Computed values

[r2SCAN] Au8Cu in I4/mmm, (001) surface, 7.9 Å film: DOS within ~0.2 eV of EF = 0.307 states/eV per atom
[optB88-vdW] Ag3AsO4 in R3c: mean atomic volume = 14.9 A^3/atom; vs lab value: Ag3AsO4 (P-43n): volume 14.31 Å³/atom (diffraction)
[r2SCAN] Sc4ZrNi2Bi in Fmmm, Pb_Bi, sublattice concentration 1/4: DOS within ~0.4 eV of EF = 0.964 states/eV per atom
[PET-MAD-S 1.6 (machine-learned potential)] Al2Se3 in I41md: ΔEf = -1.00 eV/atom; vs lab value: Al2Se3 (phase not stated): formation enthalpy -135.5 kcal/mol (298 K, combustion microbomb calorimetry)
[PBEsol] Fe4PtNi, (110) slab, thickness: approx. 8 Å, indexing: ordered cell, substitution: Ru for outermost Fe: work function φ = 5.37 eV
[HSEsol+SOC] ScBi3S6 in P21/m, (010) surface, 7.7 Å film: valence band maximum below the vacuum level = 5.97 eV
[PBEsol] Ga4As3Sb in I-42m, Pb_Ga, sublattice concentration 1/20: computed gap between the highest occupied and lowest unoccupied levels = 0.000 eV
[WC] zinc-blende AlAs in F-43m, Bi substituting for As, 1 in 27 (remark: doubtful: it includes the strain energy of another functional's geometry): ΔE_sub = 1.50 eV